r2SCAN run on HfRuPdGa (space group I-4m2), Ti substituting for Hf, 1 in 8 finished: lattice constant a = 4.215 Å, lattice constant c = 6.949 Å, mean distance from the doped site to its 12 nearest neighbours = 2.773 Å, change in volume per atom = -1.002 %
r2SCAN run on Y2NbVO8 (space group I-4m2) finished: formation energy = -3.37 eV per atom
HSE06 run on orthorhombic Pt₂LaGe(100) (space group Pnma), film thickness 7.6 Å (remark: doubtful: it includes the strain energy of another functional's geometry) finished: surface energy = 1.42 J/m²
HSE06+D3(BJ) run on monoclinic TiHf₂Se₄Te₂ (space group C2/m), La_Hf defect, site fraction 1/6 (remark: doubtful: it includes the strain energy of another functional's geometry) finished: substitution energy = 0.21 eV
PET-MAD-S 1.6+D3(BJ) (machine-learned potential) run on tetragonal ZrRb₂Cl₄Br₂(101) (space group I4/m), film thickness 11.9 Å finished: surface energy = 0.15 J/m²
r2SCAN run on orthorhombic Ti₅Ge₃ (space group Fmmm), neutral V_Ti defect (11-fold site), cell size N_atoms = 32 finished: mean outward shift of the defect site's first shell of neighbours = -0.001 Å, largest shift of a host atom = 0.126 Å
r2SCAN run on monoclinic CuIr₃ (space group C2/m), neutral Cᵢ defect, 36-atom host supercell, Ir-rich regime (remark: doubtful) finished: formation energy = 1.80 eV
HSE06 run on GdAgCu4 (space group F-43m), Li substituting for Cu, 1 in 16 finished: density of states within about 0.4 eV of the Fermi level = 0.375 states/eV per atom, spin polarisation near the Fermi level = -14.64 %, net spin moment of the cell = 29.77 μB, largest spin moment on one atom = 7.160 μB
r2SCAN run on orthorhombic RhTaGe (space group Pnma) finished: formation energy = -0.59 eV per atom
HSE06 run on orthorhombic Mo₆NbTaTi(100) (space group Fmm2), film thickness 9.1 Å finished: calculated band gap = 0.00 eV
PET-OMAD-S (machine-learned potential) run on orthorhombic BaSe₃ (space group Cmcm) finished: formation energy = -0.98 eV per atom
M06-SX run on orthorhombic Na₈Rb₂Cs₂As₃P (space group Fmm2) finished: calculated band gap = 0.46 eV
SCAN+rVV10 run on CuAlS2 (space group P-4m2), Zn substituting for Cu, 1 in 16 (remark: doubtful: it includes the strain energy of another functional's geometry) finished: substitution energy = 1.33 eV
HISS run on hexagonal SiBi₃O₇ (space group P6₃), neutral V_O defect (3-fold site), cell size N_atoms = 44 finished: density of states within about 0.4 eV of the Fermi level = 0.252 states/eV per atom
PBEsol run on tetragonal Ru₅Zr₄Y (space group P4/mmm), Hf_Y defect, site fraction 1/4 finished: substitution energy = -0.62 eV
OFR2 run on Sr3MgAl8 (space group R3m), Sn substituting for Al (site 2 of 4), 1 in 32 (remark: doubtful) finished: density of states within about 0.4 eV of the Fermi level = 0.529 states/eV per atom
r2SCAN run on rhombohedral Tl₂YNaCl₆(112̄0) (space group R3̄), film thickness 11.3 Å finished: electron affinity = 3.01 eV
MGGAC run on trigonal Bi₂ZrHf₃P₂ (space group P3m1) finished: density of states within about 0.4 eV of the Fermi level = 0.293 states/eV per atom
r2SCAN+SOC run on orthorhombic Sn₂SiGe₃ (space group Pmm2), P_Ge defect (next to 2 Ge and 2 Si), site fraction 1/12 (remark: doubtful: it includes the strain energy of another functional's geometry) finished: substitution energy = 0.52 eV
HSE06 run on Nb2GaC MAX phase (space group P63/mmc) finished: density of states within about 0.4 eV of the Fermi level = 0.314 states/eV per atom
LDA run on tetragonal Sn₃AgPd₁₂ (space group P4/mmm), Sb_Sn defect (site 1 of 2), site fraction 1/6 finished: density of states within about 0.4 eV of the Fermi level = 0.702 states/eV per atom
BEEF-vdW run on FeCo3 (space group I4/mmm), neutral Fe vacancy, 32-atom cell, Co-rich (remark: doubtful: it includes the strain energy of another functional's geometry) finished: formation energy = 1.78 eV
TASK run on InPd₂Zr, thin (110)-oriented layer, thickness ~7 Å, Pb replacing the outermost In atoms (remark: doubtful) finished: density of states within about 0.2 eV of the Fermi level = 0.461 states/eV per atom
MACE-MPA-0 (machine-learned potential) run on In2HfCl2Br4 (space group C2/m) finished: volume = 34.9 Å³ per atom
PBEsol run on tetragonal Cu₂Pt₃Mo(101) (space group P4/mmm), film thickness 10.7 Å finished: density of states within about 0.2 eV of the Fermi level = 0.726 states/eV per atom
EV93 run on tetragonal Ga₂AsBi(110) (space group I4̄2d), film thickness 10.6 Å finished: electron affinity = 3.44 eV
PET-MAD-S 1.6 (machine-learned potential) run on rhombohedral Ga₂In₂STe₃ (space group R3m), neutral V_Te defect (next to 6 In), 32-atom supercell, referenced to the pure elements finished: formation energy = 1.39 eV
LDA run on V3Mo4 (space group I4/mmm), (100) surface, 6.1 Å film finished: work function = 4.37 eV
r2SCAN run on rhombohedral CuAuRh₂Sc₄ (space group R3̄m), Ni_Cu defect, site fraction 1/4 finished: substitution energy = -0.31 eV
HSEsol run on tetragonal ZnTiLa₂As₂O₂ (space group P4̄m2) finished: calculated band gap = 0.00 eV
SOGGA run on tetragonal VZr₂Si₂(100) (space group P4/mbm), film thickness 9.9 Å finished: density of states within about 0.2 eV of the Fermi level = 0.782 states/eV per atom, spin polarisation near the Fermi level = -9.14 %, largest spin moment on one atom = 1.729 μB
r2SCAN run on tetragonal Cu₂Te₂O₅Cl₂ (space group P4̄) (remark: not the ground state) finished: lattice constant a = 7.693 Å, lattice constant c = 6.324 Å [measured: a = 7.591, c = 6.318 Å (25 K, Rietveld refinement of powder neutron diffraction)]